Simulation summary

Formula & Symmetry & System & Theory & Result & lab value \\
\hline
ordered InP₀.₅As₀.₅ & P3m1 & - & PBE & density 4.974 g/cm³; mean distance to the nearest neighbour 2.610 Å; lattice constant a 4.285 Å; lattice constant c 7.044 Å; mean distance from the In site to its 4 nearest neighbours 2.630 Å & - \\
Nb₂CoAl & F4̄3m & - & PBE & density 7.252 g/cm³; mean distance to the nearest neighbour 2.724 Å; lattice constant a 6.290 Å; mean distance from the Nb site to its 8 nearest neighbours 2.724 Å & - \\
ZnSnN₂ (zinc tin nitride) & R3m & (112̄0) biaxial strain, ε = +1.5% & PBE+D3(BJ) & energy relative to the unstrained cell 4.712 meV/atom; mean in-plane stress, positive in tension 3.561 GPa & - \\
ScInO₃ & R3c & - & r²SCAN & calculated smallest direct gap 3.481 eV & - \\
VPtSi & F4̄3m & with the lattice vectors of VRuSi & SCAN & net magnetic moment 0.3 μB/atom & - \\
PdNiZn₂ & Pmmm & [100], [001] shear strain component = +2.4% & PET-OMat-S (machine-learned potential) & lowest optical phonon at the zone centre (negative if imaginary) 123.6 cm⁻¹ & - \\
ordered Cd₀.₅Zn₀.₅Cl₂ & I4̄ & (100) biaxial strain, ε = -1.5% & PET-MAD-S 1.6 (machine-learned potential) & volume 28 Å³/atom & - \\
Sr₅Mn₂SbO₁₀ & I4/mmm & - & PBE+U & formation energy -2.6 eV/atom & - \\
V₂Fe₃CoGa₂ & R3m & - & MACE-MPA-0 (machine-learned potential) & lowest optical phonon at the zone centre (negative if imaginary) 138.0 cm⁻¹ & - \\
IrMoO₅ & Amm2 & - & r²SCAN & longest distance from O to its first shell of neighbours 2.059 Å & - \\
P & Cmce & +0.8% biaxial strain in the (010) plane & PBE+D3(BJ) & lattice constant a 3.354 Å; lattice constant b 10.18 Å; lattice constant c 4.197 Å; density 2.872 g/cm³; mean distance to the nearest neighbour 2.240 Å; shortest distance from P to its first shell of neighbours 2.240 Å & P (A17 orthorhombic, Cmce): a = 3.314, b = 10.48, c = 4.375 Å (300 K, high-pressure powder XRD, on the paper's own axes); unstrained P (A17, Cmce): density = 2.69 g/cm³ (293 K) \\
Gd₃Pt₆NiC₂ & P6₃/mmc & - & PBE+U & volume 16 Å³/atom & - \\